Relaxed structures from a DFT study of Cd on Be's site in BeO (P63mc)

They can include metastable forms and reference structures, such as a clean host or a free molecule. Learned potentials proposed many of the starting structures, and made any amorphous part.

A periodic cell (Be111CdO112, charge -2), relaxed in r2SCAN:
224
Lattice="-1.3454 11.6517 -4.3705 -9.4179 6.991 4.3705 9.4179 -2.3303 8.741" pbc="T T T"
O -1.344 8.546 -2.719
O -2.71 10.857 -2.701
O 0.025 10.85 -2.701
O -4.063 13.201 -2.701
Be -1.343 10.115 -2.183
Be -2.714 12.418 -2.098
O -0.001 3.585 -0.756
O -1.398 5.534 -0.524
O -2.702 7.796 -0.532
O 0.003 7.79 -0.529
O -4.061 10.073 -0.526
O -1.345 10.108 -0.518
O 1.372 10.074 -0.522
O -5.416 12.424 -0.526
O -6.71 14.737 -0.533
O -2.832 12.347 -0.411
Be -1.339 3.943 -0.015
Be 0.002 6.234 -0.004
Be -2.712 6.252 0.009
Be -4.048 8.546 0.005
Be 1.361 8.544 0.005
Be -1.346 8.56 0.001
Be -5.383 10.877 0
Be -2.718 10.85 0.041
Be 0.028 10.853 0.037
Be -6.733 13.198 0.005
Be -4.071 13.197 0.041
Be -8.052 15.501 0.01
Cd 0.014 1.553 0.115
O -6.681 8.577 1.582
O -8.028 10.902 1.586
O -1.344 13.205 1.644
O -5.383 15.542 1.65
O -4.035 3.888 1.653
O -1.351 3.92 1.67
O 1.355 3.919 1.673
O -5.383 6.217 1.658
O -2.702 6.233 1.662
O 0.004 6.229 1.658
O 2.709 6.232 1.664
O -4.026 8.549 1.653
O -1.339 8.544 1.656
O 1.354 8.545 1.66
O 4.045 8.556 1.658
O -5.365 10.887 1.651
O -2.687 10.854 1.686
O 0.001 10.853 1.684
O 2.681 10.882 1.652
O -9.419 13.205 1.656
O -6.721 13.213 1.654
O -4.053 13.222 1.684
O -8.064 15.517 1.663
Be -2.675 3.104 2.187
Be 2.679 3.1 2.188
Be -4.035 5.44 2.191
Be 4.039 5.434 2.188
Be -1.349 5.455 2.194
Be 1.356 5.453 2.194
Be -5.374 7.775 2.2
Be -2.688 7.778 2.192
Be 0.006 7.773 2.187
Be 2.702 7.777 2.194
Be -6.72 10.104 2.165
Be -4.033 10.1 2.198
Be -1.344 10.094 2.202
Be 1.345 10.101 2.198
Be 4.033 10.112 2.197
Be -8.063 12.435 2.2
Be -5.381 12.433 2.199
Be -2.676 12.44 2.159
Be -0.013 12.438 2.158
Be -9.417 14.762 2.191
Be -6.719 14.759 2.193
Be -4.044 14.767 2.197
Be -8.063 17.08 2.194
Be 1.361 0.77 2.251
Be 0.001 3.14 2.273
O -0.008 1.563 2.489
O -7.644 7.522 3.598
O 6.319 9.869 3.613
O 4.077 0.775 3.845
O 5.384 3.111 3.836
O -6.673 5.343 3.844
O -4.016 5.432 3.839
O 4.027 5.415 3.838
O -1.352 5.478 3.848
O 1.362 5.476 3.847
O 5.336 7.681 3.841
O -5.271 7.772 3.845
O -2.661 7.784 3.842
O 0.007 7.781 3.839
O 2.685 7.773 3.841
O -6.715 10.107 3.817
O -4.029 10.108 3.846
O -1.348 10.103 3.85
O 1.322 10.103 3.845
O 3.938 10.108 3.843
O -5.373 12.433 3.847
O -2.688 12.433 3.834
O 0.001 12.432 3.834
O -8.019 12.521 3.848
O -6.702 14.779 3.845
O -4.04 14.761 3.836
O -2.682 3.107 3.85
O 2.689 3.102 3.851
O 1.484 0.699 3.953
O 0.004 3.276 3.961
Be 0.002 1.554 4.145
Be 4.046 -0.776 4.373
Be 2.727 1.541 4.407
Be 5.395 1.558 4.37
Be -4.026 3.879 4.368
Be -1.352 3.926 4.41
Be 1.359 3.924 4.409
Be 4.029 3.873 4.371
Be -8.024 6.195 4.353
Be -5.368 6.208 4.364
Be -2.687 6.231 4.371
Be 0.006 6.226 4.372
Be 2.698 6.224 4.371
Be 5.369 6.184 4.375
Be -6.687 8.515 4.354
Be 4.034 8.547 4.362
Be 6.687 8.529 4.354
Be -3.999 8.555 4.38
Be -1.331 8.554 4.373
Be 1.347 8.553 4.371
Be -8.077 10.925 4.357
Be -5.386 10.875 4.371
Be -2.693 10.887 4.368
Be -0.009 10.886 4.368
Be 2.659 10.884 4.379
Be 5.342 10.851 4.355
Be -6.701 13.236 4.383
Be -4.029 13.206 4.369
Be -1.343 13.206 4.356
Be -5.367 15.55 4.377
O 6.689 -0.743 5.957
O 5.376 1.567 6.02
O 4.041 3.886 6.022
O 6.721 3.896 6.018
O -5.372 6.213 6.024
O -2.688 6.225 6.021
O 0.003 6.221 6.022
O 2.697 6.221 6.022
O 5.377 6.202 6.025
O -6.692 8.539 6.04
O -1.334 8.55 6.02
O 1.346 8.55 6.019
O 4.035 8.547 6.018
O -4.015 8.554 6.027
O -5.382 10.875 6.024
O -2.691 10.876 6.021
O -0.003 10.876 6.019
O 2.675 10.878 6.027
O -4.035 13.196 6.019
O -1.343 13.19 6.014
O 1.349 13.193 6.019
O -2.685 15.491 5.956
O 2.709 1.565 6.052
O -1.366 3.905 6.052
O 1.369 3.903 6.051
Be 6.728 0.786 6.538
Be 0.001 3.092 6.518
Be -2.685 7.777 6.549
Be 2.699 7.775 6.544
Be -1.346 10.106 6.55
Be -1.342 14.755 6.532
Be 4.039 0.782 6.566
Be 2.701 3.111 6.566
Be 5.383 3.114 6.559
Be 8.065 3.116 6.568
Be -4.035 5.441 6.551
Be -1.344 5.448 6.565
Be 1.35 5.446 6.564
Be 4.04 5.434 6.554
Be 6.728 5.446 6.558
Be -5.367 7.77 6.562
Be 0.006 7.77 6.556
Be 5.378 7.76 6.561
Be -4.038 10.101 6.555
Be 1.341 10.105 6.555
Be 4.026 10.101 6.562
Be -2.689 12.428 6.553
Be 0.002 12.428 6.556
Be 2.696 12.427 6.558
Be -4.03 14.754 6.564
O 4.032 0.785 8.214
O 6.721 0.789 8.19
O 0.002 3.098 8.175
O 2.701 3.105 8.204
O 5.373 3.118 8.212
O -4.029 5.44 8.195
O -1.341 5.446 8.206
O 1.347 5.444 8.203
O 4.037 5.428 8.196
O -2.686 7.78 8.18
O 0.003 7.773 8.198
O 2.696 7.775 8.178
O -1.347 10.109 8.192
O 1.335 10.106 8.196
O -2.689 12.419 8.205
O 0.002 12.417 8.21
O -1.343 14.746 8.185
Be 2.689 1.556 8.74
Be 5.388 1.556 8.741
Be -1.336 3.87 8.712
Be 1.343 3.868 8.709
Be 4.03 3.885 8.749
Be -2.696 6.231 8.716
Be 2.704 6.226 8.714
Be -1.353 8.557 8.715
Be 1.36 8.554 8.715
Be -2.69 10.878 8.741
Be -0.005 10.873 8.745
Be -1.343 13.21 8.736
Be 0.004 6.22 8.755
O 1.344 3.835 10.322
O -1.384 8.574 10.326
O 0.003 6.219 10.401
Be 2.689 3.099 10.937
Be -1.413 5.401 10.859
Be 1.422 5.397 10.853
Be 0.003 7.854 10.861

A periodic cell (Be111CdO112, charge -1, atomic moments summing to 0.6 μB), relaxed in r2SCAN:
224
Lattice="-1.3454 11.6517 -4.3705 -9.4179 6.991 4.3705 9.4179 -2.3303 8.741" pbc="T T T"
O -1.344 8.549 -2.719
O -2.704 10.869 -2.707
O 0.016 10.868 -2.706
O -4.046 13.197 -2.705
Be -1.344 10.111 -2.184
Be -2.719 12.411 -2.075
O 0.002 3.544 -0.71
O -1.392 5.528 -0.528
O -2.701 7.794 -0.531
O 0.002 7.791 -0.529
O -4.048 10.088 -0.527
O -1.345 10.109 -0.521
O 1.359 10.089 -0.525
O -5.396 12.423 -0.527
O -6.709 14.737 -0.533
O -2.767 12.385 -0.429
Be -1.353 3.964 -0.014
Be 0.002 6.24 -0.003
Be -2.711 6.251 0.008
Be -4.043 8.549 0.003
Be 1.356 8.548 0.005
Be -1.346 8.558 0.002
Be -5.381 10.875 0.003
Be -2.706 10.857 0.039
Be 0.017 10.856 0.039
Be -6.726 13.198 0.003
Be -4.059 13.202 0.038
Be -8.051 15.499 0.008
Be -5.372 15.529 0
Be -9.354 17.818 -0.015
Cd 0.004 1.557 0.058
O -6.688 8.565 1.601
O -8.035 10.899 1.601
O -1.344 13.204 1.649
O -4.031 3.883 1.654
O -1.341 3.903 1.666
O 1.345 3.901 1.666
O -5.38 6.214 1.658
O -2.697 6.226 1.661
O 0.003 6.223 1.656
O 2.703 6.224 1.663
O -4.024 8.548 1.653
O -1.34 8.545 1.656
O 1.351 8.545 1.658
O 4.041 8.55 1.658
O -5.368 10.882 1.654
O -2.688 10.861 1.681
O -0.001 10.86 1.681
O 2.679 10.879 1.652
O -9.418 13.207 1.656
O -6.718 13.214 1.652
O -4.046 13.215 1.679
O -8.066 15.524 1.661
O -5.379 15.54 1.651
O 0.002 1.554 2.237
Be -2.678 3.102 2.187
Be 2.68 3.098 2.188
Be -4.032 5.436 2.191
Be -1.346 5.449 2.193
Be 1.352 5.447 2.192
Be 4.036 5.429 2.189
Be -5.364 7.771 2.191
Be -2.684 7.774 2.193
Be 0.005 7.771 2.189
Be 2.696 7.772 2.194
Be -6.72 10.102 2.17
Be -4.034 10.098 2.198
Be -1.345 10.093 2.203
Be 1.343 10.097 2.199
Be 4.023 10.106 2.191
Be -8.06 12.443 2.191
Be -5.38 12.431 2.198
Be -2.684 12.433 2.18
Be -0.005 12.431 2.18
Be -9.417 14.763 2.19
Be -6.718 14.761 2.193
Be -4.042 14.764 2.198
Be -8.064 17.082 2.191
Be 1.378 0.758 2.295
Be 0.002 3.143 2.296
O -7.696 7.55 3.66
O 6.354 9.883 3.661
O 4.057 0.776 3.844
O -2.68 3.103 3.849
O 5.382 3.107 3.837
O -6.674 5.351 3.841
O -4.015 5.429 3.84
O 4.024 5.412 3.84
O -1.344 5.455 3.847
O 1.352 5.452 3.846
O 5.333 7.682 3.838
O -5.28 7.767 3.841
O -2.662 7.775 3.843
O 0.005 7.772 3.841
O 2.679 7.764 3.841
O -6.72 10.102 3.825
O -4.029 10.104 3.846
O -1.348 10.1 3.85
O 1.322 10.099 3.846
O 3.942 10.1 3.84
O -5.374 12.432 3.846
O -2.687 12.43 3.839
O -0.001 12.43 3.839
O -8.023 12.517 3.843
O -6.707 14.781 3.844
O -4.039 14.759 3.838
O 1.424 0.732 3.942
O 2.686 3.098 3.85
O 0.002 3.196 3.943
Be 0.001 1.552 4.295
Be 4.041 -0.776 4.374
Be 2.717 1.547 4.409
Be 5.389 1.556 4.371
Be -1.352 3.908 4.408
Be 1.357 3.906 4.408
Be 4.03 3.871 4.374
Be -5.361 6.203 4.365
Be -2.682 6.222 4.373
Be 0.005 6.22 4.375
Be 2.692 6.214 4.373
Be 5.366 6.178 4.375
Be -6.654 8.514 4.356
Be -1.332 8.548 4.376
Be 1.343 8.547 4.374
Be 4.024 8.538 4.364
Be 6.668 8.497 4.355
Be -3.996 8.55 4.379
Be 5.313 10.848 4.357
Be -5.382 10.875 4.372
Be -2.691 10.881 4.373
Be -0.009 10.88 4.374
Be 2.656 10.879 4.379
Be -8.061 10.953 4.357
Be -6.702 13.238 4.381
Be -4.031 13.204 4.372
Be -1.343 13.204 4.367
Be 1.345 13.205 4.373
Be -5.371 15.548 4.377
Be -2.684 15.523 4.351
O 6.692 -0.754 5.972
O 2.703 1.561 6.05
O 5.376 1.562 6.022
O -1.357 3.897 6.049
O 1.361 3.894 6.048
O 4.038 3.883 6.025
O 6.72 3.895 6.018
O -5.374 6.212 6.023
O -2.687 6.22 6.023
O 0.003 6.217 6.026
O 2.694 6.216 6.024
O 5.377 6.205 6.026
O -6.713 8.534 6.035
O -4.022 8.549 6.028
O -1.337 8.546 6.024
O 1.345 8.546 6.023
O 4.035 8.544 6.019
O -5.386 10.869 6.025
O -2.692 10.873 6.024
O -0.002 10.874 6.022
O 2.681 10.874 6.028
O -4.037 13.191 6.02
O -1.343 13.192 6.02
O 1.35 13.191 6.02
O -2.69 15.495 5.972
Be 6.726 0.783 6.542
Be 0.001 3.1 6.542
Be 2.695 7.77 6.549
Be -1.343 14.752 6.539
Be 4.039 0.779 6.567
Be 2.699 3.109 6.569
Be 5.382 3.111 6.559
Be 8.062 3.122 6.562
Be -4.033 5.439 6.553
Be -1.343 5.445 6.568
Be 1.348 5.443 6.566
Be 4.038 5.433 6.557
Be 6.726 5.446 6.558
Be -5.37 7.767 6.56
Be -2.686 7.772 6.553
Be 0.004 7.767 6.56
Be 5.377 7.762 6.56
Be -4.038 10.098 6.558
Be -1.345 10.101 6.554
Be 1.342 10.101 6.557
Be 4.029 10.097 6.561
Be -2.69 12.424 6.556
Be 0.002 12.424 6.559
Be 2.697 12.423 6.559
Be -4.038 14.743 6.559
O 4.032 0.781 8.214
O 6.724 0.784 8.196
O 0.002 3.098 8.188
O 2.698 3.104 8.208
O 5.374 3.115 8.212
O -4.032 5.441 8.199
O -1.342 5.443 8.211
O 1.346 5.441 8.21
O 4.039 5.432 8.201
O -2.69 7.776 8.189
O 0.002 7.77 8.205
O 2.697 7.772 8.187
O -1.346 10.105 8.197
O 1.341 10.103 8.2
O -2.69 12.419 8.207
O 0.003 12.417 8.211
O -1.344 14.75 8.194
Be 5.384 1.555 8.741
Be 1.345 3.87 8.721
Be 4.032 3.884 8.748
Be -2.697 6.227 8.723
Be 2.703 6.223 8.722
Be -1.353 8.554 8.721
Be 1.358 8.551 8.722
Be -2.691 10.874 8.741
Be -0.002 10.871 8.744
Be -1.343 13.204 8.738
Be 0.003 6.217 8.758
O 1.349 3.842 10.342
O -1.377 8.571 10.341
O 0.002 6.216 10.413
Be 2.697 3.09 10.931
Be -1.415 5.397 10.869
Be 1.42 5.396 10.868
Be 0.002 7.854 10.869

A periodic cell (Be111CdO112, charge +1, atomic moments summing to 0.9 μB), relaxed in r2SCAN:
224
Lattice="-1.3454 11.6517 -4.3705 -9.4179 6.991 4.3705 9.4179 -2.3303 8.741" pbc="T T T"
O -1.345 8.552 -2.723
O -2.698 10.877 -2.719
O 0.01 10.876 -2.719
O -4.038 13.198 -2.717
Be -1.345 10.096 -2.184
Be -2.763 12.386 -2.105
O 0.002 3.51 -0.631
O -1.383 5.526 -0.535
O -2.698 7.793 -0.536
O 0.001 7.794 -0.535
O -4.038 10.1 -0.533
O -1.346 10.108 -0.533
O 1.347 10.101 -0.534
O -5.38 12.425 -0.534
O -2.708 12.418 -0.485
O -6.708 14.74 -0.537
Cd 0.005 1.56 -0.08
Be -1.387 4.005 -0.003
Be -2.715 6.255 0.005
Be 0.002 6.256 -0.001
Be -4.038 8.551 0
Be -1.347 8.554 0.002
Be 1.352 8.552 0.003
Be -5.379 10.876 0.002
Be -2.694 10.856 0.023
Be 0.003 10.855 0.023
Be -6.722 13.201 -0.002
Be -4.054 13.212 0.023
Be -1.344 13.203 0.035
Be -8.049 15.494 0.004
Be -5.375 15.53 0.001
Be -9.335 17.769 -0.005
O -6.691 8.554 1.626
O -4.02 8.551 1.648
O -8.047 10.902 1.626
O 2.674 10.879 1.646
O -6.713 13.216 1.646
O -5.374 15.539 1.649
O -4.029 3.881 1.65
O -1.339 3.893 1.655
O 1.341 3.89 1.655
O -5.375 6.212 1.655
O -2.691 6.223 1.657
O 0.002 6.222 1.653
O 2.696 6.22 1.658
O 1.346 8.548 1.653
O 4.034 8.546 1.655
O -1.34 8.55 1.652
O -5.375 10.879 1.653
O -2.69 10.873 1.661
O -0.005 10.872 1.661
O -9.417 13.212 1.653
O -4.036 13.209 1.661
O -1.346 13.205 1.664
O -8.065 15.529 1.656
O 0.002 1.556 1.978
Be -2.692 3.109 2.188
Be 2.695 3.106 2.19
Be -4.027 5.436 2.189
Be 4.033 5.429 2.188
Be -1.346 5.462 2.195
Be 1.351 5.46 2.194
Be -5.344 7.766 2.18
Be -2.679 7.776 2.191
Be 0.002 7.777 2.19
Be 2.686 7.771 2.192
Be -6.717 10.104 2.173
Be -4.033 10.099 2.192
Be -1.347 10.097 2.197
Be 1.337 10.098 2.193
Be 4.001 10.098 2.181
Be -5.379 12.431 2.19
Be -2.692 12.427 2.196
Be 0.001 12.427 2.196
Be -8.055 12.464 2.179
Be -9.416 14.767 2.186
Be -6.714 14.765 2.188
Be -4.039 14.76 2.193
Be -8.053 17.076 2.19
Be 1.421 0.734 2.267
Be 0.001 3.194 2.269
O -7.723 7.567 3.738
O 6.384 9.901 3.739
O 4.041 0.778 3.838
O -2.681 3.103 3.839
O 2.685 3.099 3.842
O 5.38 3.106 3.837
O -6.669 5.361 3.834
O -4.011 5.427 3.838
O -1.339 5.438 3.844
O 1.344 5.435 3.843
O 4.021 5.413 3.838
O 5.327 7.69 3.834
O -5.285 7.76 3.834
O -2.663 7.769 3.841
O 0.001 7.766 3.842
O 2.671 7.758 3.841
O -6.737 10.092 3.834
O -4.034 10.102 3.841
O -1.35 10.099 3.842
O 1.319 10.098 3.841
O 3.944 10.091 3.834
O -5.378 12.431 3.838
O -2.69 12.429 3.839
O -0.001 12.428 3.839
O -8.033 12.515 3.834
O -6.713 14.782 3.838
O -4.038 14.759 3.836
O 1.365 0.765 3.886
O 0.001 3.127 3.892
Be 4.036 -0.775 4.371
Be 2.711 1.558 4.395
Be 5.384 1.558 4.371
Be -1.36 3.898 4.397
Be 1.363 3.896 4.396
Be 4.035 3.874 4.375
Be -5.346 6.196 4.368
Be -2.678 6.218 4.375
Be 0.004 6.218 4.378
Be 2.687 6.209 4.375
Be 5.361 6.172 4.374
Be 6.646 8.45 4.364
Be -6.601 8.521 4.366
Be -3.987 8.55 4.377
Be -1.333 8.547 4.377
Be 1.336 8.544 4.376
Be 4.005 8.526 4.367
Be -5.374 10.88 4.372
Be -2.69 10.878 4.375
Be -0.012 10.876 4.376
Be 2.645 10.877 4.376
Be 5.259 10.854 4.366
Be -8.027 10.995 4.368
Be -6.7 13.245 4.378
Be -4.033 13.202 4.371
Be -1.345 13.2 4.373
Be 1.344 13.203 4.372
Be -5.375 15.546 4.373
Be -2.69 15.519 4.359
O 6.694 -0.766 5.996
O 2.692 1.555 6.033
O 5.377 1.557 6.024
O -1.347 3.891 6.038
O 1.349 3.888 6.037
O 4.033 3.881 6.024
O 6.717 3.897 6.016
O -5.374 6.212 6.021
O -2.682 6.215 6.027
O 0.002 6.215 6.033
O 2.687 6.212 6.027
O 5.375 6.209 6.024
O -6.723 8.536 6.024
O -4.025 8.546 6.026
O -1.338 8.545 6.029
O 1.342 8.544 6.029
O 4.033 8.542 6.019
O -5.388 10.867 6.021
O -2.693 10.872 6.023
O -0.003 10.874 6.024
O 2.684 10.871 6.025
O -4.042 13.189 6.017
O -1.345 13.198 6.024
O 1.351 13.188 6.018
O -2.699 15.501 5.996
Be 6.719 0.784 6.544
Be -1.344 14.747 6.543
Be 4.035 0.777 6.56
Be 0.001 3.108 6.562
Be 2.696 3.107 6.565
Be 5.378 3.111 6.556
Be 8.057 3.143 6.55
Be -4.027 5.437 6.555
Be -1.341 5.444 6.568
Be 1.344 5.442 6.566
Be 4.032 5.432 6.557
Be 6.723 5.446 6.555
Be -5.357 7.762 6.561
Be -2.683 7.77 6.556
Be 0.001 7.767 6.563
Be 2.687 7.766 6.553
Be 5.365 7.754 6.56
Be -4.034 10.098 6.558
Be -1.346 10.1 6.555
Be 1.338 10.099 6.557
Be 4.016 10.089 6.559
Be -2.692 12.422 6.555
Be 0.001 12.422 6.556
Be 2.695 12.42 6.556
Be -4.056 14.729 6.551
O 4.032 0.778 8.208
O 6.74 0.773 8.206
O 0.001 3.101 8.202
O 2.694 3.104 8.207
O 5.379 3.111 8.21
O -4.035 5.442 8.203
O -1.338 5.441 8.232
O 1.34 5.441 8.232
O 4.039 5.435 8.205
O -2.692 7.773 8.201
O 0.002 7.763 8.229
O 2.697 7.771 8.2
O -1.345 10.102 8.203
O 1.346 10.1 8.205
O -2.691 12.425 8.207
O 0.003 12.424 8.209
O -1.345 14.772 8.205
Be 5.373 1.558 8.74
Be 1.348 3.867 8.729
Be 4.035 3.883 8.743
Be -2.703 6.226 8.728
Be 0.001 6.217 8.749
Be 2.707 6.221 8.727
Be -1.357 8.556 8.726
Be 1.36 8.554 8.726
Be -2.692 10.875 8.738
Be -0.001 10.874 8.739
Be -1.344 13.196 8.738
O 1.357 3.849 10.367
O -1.368 8.573 10.367
O 0.002 6.215 10.509
Be 2.713 3.076 10.921
Be -1.446 5.379 10.871
Be 1.449 5.377 10.87
Be 0.001 7.887 10.869

A periodic cell (Be51CdO52), relaxed in HSE06:
104
Lattice="6.7271 6.991 0 -2.6908 9.3213 0 4.0363 2.3303 8.741" pbc="T T T"
Cd 0.005 1.552 0.002
Be 4.014 13.237 -0.001
O -0.001 6.213 1.646
O 1.341 8.545 1.645
O 4.042 8.542 1.647
O -1.345 8.553 1.645
O 5.392 10.879 1.647
O 1.338 3.88 1.651
O 4.028 3.872 1.652
O 2.694 6.216 1.652
O 5.371 6.221 1.651
O -0.006 10.864 1.65
O 2.703 10.876 1.651
O 4.028 13.216 1.651
O 6.725 8.545 2.027
Be 2.684 3.099 2.188
Be 1.344 5.442 2.179
Be 4.029 5.428 2.188
Be 0.001 7.766 2.182
Be 2.687 7.77 2.182
Be 1.353 10.094 2.179
Be 4.047 10.097 2.182
Be 2.688 12.429 2.187
Be 5.38 12.437 2.181
Be 4.033 14.769 2.179
Be 5.348 7.753 2.283
Be -1.319 10.078 2.284
Be 6.724 10.133 2.284
O 2.687 3.103 3.844
O 1.345 5.444 3.82
O 4.032 5.427 3.841
O 0 7.763 3.83
O 2.685 7.774 3.826
O 1.351 10.094 3.819
O 4.044 10.094 3.829
O 2.687 12.429 3.838
O 5.381 12.433 3.825
O 4.038 14.766 3.822
O 8.103 7.742 3.899
O 5.345 7.751 3.899
O 6.722 10.139 3.9
Be 2.681 6.224 4.35
Be 2.694 10.861 4.348
Be 4.044 13.214 4.347
Be 1.342 3.903 4.378
Be 4.032 3.879 4.384
Be 5.384 6.206 4.376
Be 1.34 8.544 4.362
Be 4.022 8.544 4.389
Be 6.727 8.547 4.374
Be 0.013 10.862 4.376
Be 5.37 10.89 4.388
Be 6.728 13.206 4.362
Be 5.387 15.519 4.389
O 2.672 6.24 5.981
O 5.408 6.221 5.998
O 4.03 8.541 6.028
O 9.417 8.52 5.998
O 1.334 8.55 6.01
O 6.733 8.552 6.026
O 2.691 10.843 5.98
O 5.365 10.883 6.027
O 8.053 10.897 6
O 4.065 13.212 5.979
O 6.736 13.209 6.011
O 5.381 15.517 6.027
O 4.036 3.883 6.069
Be 4.035 5.522 6.501
Be 8.064 7.748 6.55
Be 1.341 10.1 6.541
Be 9.346 10.057 6.508
Be 2.766 12.383 6.493
Be 8.079 12.438 6.541
Be 4.037 14.747 6.545
Be 2.675 7.787 6.55
Be 5.391 7.778 6.551
Be 4.036 10.086 6.555
Be 6.712 10.105 6.55
Be 5.401 12.433 6.55
Be 6.727 14.756 6.554
O 4.034 5.802 8.08
O 9.103 9.917 8.086
O 3.008 12.244 8.073
O 6.707 5.407 8.202
O 8.03 7.696 8.204
O 2.648 7.838 8.202
O 5.414 7.815 8.203
O 4.06 10.046 8.201
O 6.669 10.103 8.201
O 5.464 12.43 8.203
O 8.105 12.429 8.199
O 6.727 14.758 8.207
O 8.059 17.118 8.2
Be 5.404 6.296 8.725
Be 4.044 8.538 8.734
Be 9.34 8.482 8.726
Be 6.728 8.556 8.736
Be 2.75 10.813 8.723
Be 5.371 10.87 8.733
Be 7.989 10.856 8.724
Be 4.127 13.17 8.726
Be 6.765 13.208 8.74
Be 9.4 13.303 8.725
Be 5.363 15.501 8.739

A periodic cell (Be51CdO52, charge -1, net moment 1 μB), relaxed in HSE06:
104
Lattice="6.7271 6.991 0 -2.6908 9.3213 0 4.0363 2.3303 8.741" pbc="T T T"
Be 2.727 10.878 0
Cd 0.011 1.55 0.062
O 0.001 6.21 1.647
O 2.694 6.22 1.65
O 1.339 8.543 1.647
O 1.344 3.894 1.659
O 4.028 3.87 1.651
O 5.362 6.21 1.659
O -1.336 8.539 1.655
O 4.025 8.543 1.655
O 0.011 10.861 1.66
O 2.708 10.877 1.653
O 5.385 10.893 1.657
O 4.026 13.218 1.652
Be 2.68 3.095 2.182
Be 1.347 5.443 2.178
Be 4.027 5.426 2.185
Be 0.001 7.762 2.182
Be 2.684 7.772 2.181
O 6.719 8.547 2.223
Be 1.356 10.093 2.177
Be 4.053 10.095 2.181
Be 2.688 12.43 2.182
Be 5.379 12.439 2.181
Be 4.032 14.776 2.175
Be 5.345 7.753 2.283
Be -1.322 10.079 2.278
Be 6.724 10.135 2.283
O 2.683 3.099 3.839
O 4.025 5.42 3.836
O 1.346 5.453 3.819
O 0.004 7.755 3.833
O 2.676 7.776 3.827
O 1.362 10.088 3.817
O 4.049 10.093 3.832
O 2.689 12.427 3.83
O 5.377 12.443 3.826
O 4.038 14.77 3.819
O 5.303 7.729 3.919
O 8.14 7.719 3.915
O 6.719 10.186 3.92
Be 2.68 6.225 4.348
Be 6.725 8.548 4.284
Be 2.698 10.858 4.345
Be 4.042 13.221 4.344
Be 1.343 3.914 4.38
Be 4.028 3.875 4.377
Be 5.376 6.2 4.378
Be 1.339 8.542 4.364
Be 4.013 8.541 4.399
Be 0.023 10.856 4.377
Be 5.369 10.901 4.398
Be 6.728 13.205 4.365
Be 5.394 15.515 4.393
O 4.037 3.883 6.036
O 2.665 6.241 5.969
O 5.415 6.216 5.991
O 1.334 8.544 6.011
O 4.026 8.541 6.037
O 6.734 8.554 6.008
O 2.688 10.835 5.966
O 5.359 10.887 6.037
O 8.055 10.907 5.993
O 4.067 13.219 5.964
O 6.731 13.209 6.012
O 5.385 15.515 6.029
O 6.735 17.839 5.99
Be 2.628 3.071 6.507
Be 4.035 5.514 6.499
Be 5.399 7.775 6.546
Be 8.064 7.758 6.543
Be 1.341 10.099 6.54
Be 6.718 10.101 6.545
Be 2.76 12.386 6.484
Be 8.079 12.438 6.542
Be 4.037 14.747 6.545
Be 2.677 7.779 6.561
Be 4.029 10.09 6.567
Be 5.391 12.436 6.561
Be 6.727 14.756 6.558
O 4.028 5.846 8.035
O 9.07 9.9 8.044
O 3.057 12.214 8.015
O 6.721 5.413 8.194
O 8.036 7.694 8.203
O 2.641 7.836 8.209
O 5.426 7.814 8.204
O 4.056 10.033 8.21
O 6.662 10.111 8.202
O 5.466 12.438 8.211
O 8.093 12.439 8.193
O 6.728 14.758 8.208
O 8.059 17.103 8.192
Be 5.391 6.269 8.72
Be 4.047 8.528 8.731
Be 9.356 8.506 8.721
Be 6.735 8.56 8.729
Be 2.735 10.836 8.721
Be 5.365 10.872 8.731
Be 8.012 10.858 8.719
Be 4.096 13.171 8.724
Be 9.41 13.279 8.724
Be 5.363 15.504 8.735
Be 8.051 15.567 8.74
